{"compound": "MgAs2O6", "space_group": "P-31m, trigonal", "method": "r²SCAN", "highest zone-centre vibrational wavenumber excluding the longitudinal-optical (LO) shift [1/cm]": 753, "ratio of strongest-line to total infrared intensity (I_max/I_tot) [%]": 41, "IR intensity of the strongest mode [km/mol per formula unit]": 2512, "total integrated infrared absorption intensity per unit volume [km/mol per Å³]": 67.69, "position of the strongest IR band [1/cm]": 552}
{"compound": "CaCu2Si2", "space_group": "I4/mmm, tetragonal", "method": "r²SCAN", "highest zone-centre vibrational wavenumber excluding the longitudinal-optical (LO) shift [1/cm]": 405, "wavenumber of the softest optical phonon [1/cm]": 110, "vibrational frequency of calcium moving in phase with its own copies [1/cm]": 190}
{"compound": "RbDy2Cl7", "space_group": "Pnma, orthorhombic", "method": "r²SCAN+rVV10", "highest zone-centre vibrational wavenumber excluding the longitudinal-optical (LO) shift [1/cm]": 280, "frequency of the most intense Raman mode in the 120–400 cm⁻¹ range [1/cm]": 269, "dS/dΩ of the strongest Raman line within 120–400 cm⁻¹ [10⁻⁹ per cm and steradian]": 59.2, "fraction of the full spectrum's integrated Raman intensity due to the strongest line from 120 to 400 cm⁻¹ [%]": 35, "combined scattering efficiency of all Raman peaks from 120 to 400 cm⁻¹ (longitudinal optical phonons omitted) [10⁻⁹ per cm and steradian]": 155.8}
{"compound": "ScHf5N3", "space_group": "C2/m, monoclinic", "method": "r²SCAN", "highest zone-centre vibrational wavenumber excluding the longitudinal-optical (LO) shift [1/cm]": 566, "wavenumber of the softest optical phonon [1/cm]": 47, "vibrational frequency of scandium moving in phase with its own copies [1/cm]": 267}
{"compound": "Ba3V2O8", "space_group": "R-3m", "method": "r²SCAN", "highest zone-centre vibrational wavenumber excluding the longitudinal-optical (LO) shift [1/cm]": 871, "frequency of the most intense Raman mode in the 700–1400 cm⁻¹ range [1/cm]": 861, "dS/dΩ of the strongest Raman line within 700–1400 cm⁻¹ [10⁻⁹ per cm and steradian]": 221.5, "fraction of the full spectrum's integrated Raman intensity due to the strongest line from 700 to 1400 cm⁻¹ [%]": 33, "combined scattering efficiency of all Raman peaks from 700 to 1400 cm⁻¹ (longitudinal optical phonons omitted) [10⁻⁹ per cm and steradian]": 267.3}
{"compound": "Ca3Pt4Cd8", "space_group": "Fm-3m, cubic", "method": "r²SCAN", "highest zone-centre vibrational wavenumber excluding the longitudinal-optical (LO) shift [1/cm]": 206, "wavenumber of the softest optical phonon [1/cm]": 33, "vibrational frequency of calcium moving in phase with its own copies [1/cm]": 165.5}
{"compound": "Cu3Mo2O8(OH)2", "space_group": "P-1", "method": "r²SCAN+U", "highest zone-centre vibrational wavenumber excluding the longitudinal-optical (LO) shift [1/cm]": 3622, "ratio of strongest-line to total infrared intensity (I_max/I_tot) [%]": 26, "IR intensity of the strongest mode [km/mol per formula unit]": 2860, "total integrated infrared absorption intensity per unit volume [km/mol per Å³]": 52.57, "position of the strongest IR band [1/cm]": 784}
{"compound": "Ca2Cu3O5", "space_group": "Cmmm, orthorhombic", "method": "r²SCAN+U", "highest zone-centre vibrational wavenumber excluding the longitudinal-optical (LO) shift [1/cm]": 647, "ratio of strongest-line to total infrared intensity (I_max/I_tot) [%]": 18, "IR intensity of the strongest mode [km/mol per formula unit]": 1099, "total integrated infrared absorption intensity per unit volume [km/mol per Å³]": 50.85, "position of the strongest IR band [1/cm]": 583}
{"compound": "CaSb", "space_group": "Fm-3m, cubic", "method": "r²SCAN", "highest zone-centre vibrational wavenumber excluding the longitudinal-optical (LO) shift [1/cm]": 179, "wavenumber of the softest optical phonon [1/cm]": 179, "vibrational frequency of calcium moving in phase with its own copies [1/cm]": 154.9}
{"compound": "Ca2VO3", "space_group": "P-3m1, trigonal", "method": "r²SCAN", "highest zone-centre vibrational wavenumber excluding the longitudinal-optical (LO) shift [1/cm]": 513, "ratio of strongest-line to total infrared intensity (I_max/I_tot) [%]": 37, "IR intensity of the strongest mode [km/mol per formula unit]": 1389, "total integrated infrared absorption intensity per unit volume [km/mol per Å³]": 51.49, "position of the strongest IR band [1/cm]": 413}
{"compound": "BaPd2Sb2", "space_group": "P4/nmm, tetragonal", "method": "r²SCAN", "highest zone-centre vibrational wavenumber excluding the longitudinal-optical (LO) shift [1/cm]": 154, "wavenumber of the softest optical phonon [1/cm]": -23}
{"compound": "GaNbO4", "space_group": "I41md", "method": "r²SCAN+U", "highest zone-centre vibrational wavenumber excluding the longitudinal-optical (LO) shift [1/cm]": 843, "ratio of strongest-line to total infrared intensity (I_max/I_tot) [%]": 26, "IR intensity of the strongest mode [km/mol per formula unit]": 2341, "total integrated infrared absorption intensity per unit volume [km/mol per Å³]": 139.88}
{"compound": "RbSbF6", "space_group": "R-3, rhombohedral", "method": "r²SCAN+rVV10", "highest zone-centre vibrational wavenumber excluding the longitudinal-optical (LO) shift [1/cm]": 641, "frequency of the most intense Raman mode in the 120–400 cm⁻¹ range [1/cm]": 287, "dS/dΩ of the strongest Raman line within 120–400 cm⁻¹ [10⁻⁹ per cm and steradian]": 16.4, "fraction of the full spectrum's integrated Raman intensity due to the strongest line from 120 to 400 cm⁻¹ [%]": 16, "combined scattering efficiency of all Raman peaks from 120 to 400 cm⁻¹ (longitudinal optical phonons omitted) [10⁻⁹ per cm and steradian]": 27.0}
{"compound": "Li4Ni3Ti5O16", "space_group": "Cm, monoclinic", "method": "r²SCAN+U", "highest zone-centre vibrational wavenumber excluding the longitudinal-optical (LO) shift [1/cm]": 787, "ratio of strongest-line to total infrared intensity (I_max/I_tot) [%]": 6, "IR intensity of the strongest mode [km/mol per formula unit]": 1965, "total integrated infrared absorption intensity per unit volume [km/mol per Å³]": 110.24}
{"compound": "alpha-Y2Si2O7", "method": "r²SCAN", "highest zone-centre vibrational wavenumber excluding the longitudinal-optical (LO) shift [1/cm]": 1050, "frequency of the most intense Raman mode in the 120–400 cm⁻¹ range [1/cm]": 362, "dS/dΩ of the strongest Raman line within 120–400 cm⁻¹ [10⁻⁹ per cm and steradian]": 12.4, "fraction of the full spectrum's integrated Raman intensity due to the strongest line from 120 to 400 cm⁻¹ [%]": 6, "combined scattering efficiency of all Raman peaks from 120 to 400 cm⁻¹ (longitudinal optical phonons omitted) [10⁻⁹ per cm and steradian]": 82.3}
{"compound": "DyICl2", "space_group": "C2/m, monoclinic", "method": "r²SCAN+rVV10", "highest zone-centre vibrational wavenumber excluding the longitudinal-optical (LO) shift [1/cm]": 257, "frequency of the most intense Raman mode in the 120–400 cm⁻¹ range [1/cm]": 142, "dS/dΩ of the strongest Raman line within 120–400 cm⁻¹ [10⁻⁹ per cm and steradian]": 136.9, "fraction of the full spectrum's integrated Raman intensity due to the strongest line from 120 to 400 cm⁻¹ [%]": 31, "combined scattering efficiency of all Raman peaks from 120 to 400 cm⁻¹ (longitudinal optical phonons omitted) [10⁻⁹ per cm and steradian]": 273.5}
{"compound": "BaAu3Bi3", "space_group": "Pmmn, orthorhombic", "method": "r²SCAN", "highest zone-centre vibrational wavenumber excluding the longitudinal-optical (LO) shift [1/cm]": 112, "wavenumber of the softest optical phonon [1/cm]": -2}
{"compound": "MgTaIr2", "space_group": "I4/mmm, tetragonal", "method": "r²SCAN", "highest zone-centre vibrational wavenumber excluding the longitudinal-optical (LO) shift [1/cm]": 340, "wavenumber of the softest optical phonon [1/cm]": 123, "r.m.s. frequency √⟨ω²⟩ of the vibrational modes [1/cm]": 195}
{"compound": "smithsonite (ZnCO3)", "space_group": "R-3c, rhombohedral", "method": "r²SCAN+rVV10", "highest zone-centre vibrational wavenumber excluding the longitudinal-optical (LO) shift [1/cm]": 1420, "frequency of the most intense Raman mode in the 120–400 cm⁻¹ range [1/cm]": 313, "dS/dΩ of the strongest Raman line within 120–400 cm⁻¹ [10⁻⁹ per cm and steradian]": 38.1, "fraction of the full spectrum's integrated Raman intensity due to the strongest line from 120 to 400 cm⁻¹ [%]": 28, "combined scattering efficiency of all Raman peaks from 120 to 400 cm⁻¹ (longitudinal optical phonons omitted) [10⁻⁹ per cm and steradian]": 48.4, "experimental value": "highest zone-centre phonon 1408 cm⁻¹ (powder, Raman)"}
{"compound": "Ti(SeO3)2", "space_group": "P21/c", "method": "r²SCAN", "highest zone-centre vibrational wavenumber excluding the longitudinal-optical (LO) shift [1/cm]": 885, "intensity of the strongest IR band in the 770–1250 cm⁻¹ region relative to the total IR intensity at all frequencies [%]": 0.00, "integrated intensity of the strongest infrared band in the 770–1250 cm⁻¹ region [km/mol per formula unit]": 16, "ΣI_IR/V (770–1250 cm⁻¹) [km/mol per Å³]": 0.11, "wavenumber of the most intense infrared band in the 770–1250 cm⁻¹ region [1/cm]": 848}
{"compound": "MnSb2O6", "space_group": "P-31m, trigonal", "method": "r²SCAN", "highest zone-centre vibrational wavenumber excluding the longitudinal-optical (LO) shift [1/cm]": 654, "ratio of strongest-line to total infrared intensity (I_max/I_tot) [%]": 43, "IR intensity of the strongest mode [km/mol per formula unit]": 2515, "total integrated infrared absorption intensity per unit volume [km/mol per Å³]": 52.97, "position of the strongest IR band [1/cm]": 520}
{"compound": "NaDyCl4", "space_group": "P-1, triclinic", "method": "r²SCAN+rVV10", "highest zone-centre vibrational wavenumber excluding the longitudinal-optical (LO) shift [1/cm]": 282, "frequency of the most intense Raman mode in the 120–400 cm⁻¹ range [1/cm]": 280, "dS/dΩ of the strongest Raman line within 120–400 cm⁻¹ [10⁻⁹ per cm and steradian]": 28.6, "fraction of the full spectrum's integrated Raman intensity due to the strongest line from 120 to 400 cm⁻¹ [%]": 16, "combined scattering efficiency of all Raman peaks from 120 to 400 cm⁻¹ (longitudinal optical phonons omitted) [10⁻⁹ per cm and steradian]": 109.4}
{"compound": "NiSi3P4", "space_group": "I-42m, tetragonal", "method": "r²SCAN+rVV10", "highest zone-centre vibrational wavenumber excluding the longitudinal-optical (LO) shift [1/cm]": 511, "position of the strongest IR band [1/cm]": 505, "ratio of strongest-line to total infrared intensity (I_max/I_tot) [%]": 35, "IR intensity of the strongest mode [km/mol per formula unit]": 916, "total integrated infrared absorption intensity per unit volume [km/mol per Å³]": 19.02}
{"compound": "YPd2Sn", "space_group": "Pna21, orthorhombic", "method": "r²SCAN", "highest zone-centre vibrational wavenumber excluding the longitudinal-optical (LO) shift [1/cm]": 231, "wavenumber of the softest optical phonon [1/cm]": 38, "vibrational frequency of yttrium moving in phase with its own copies [1/cm]": 112.4}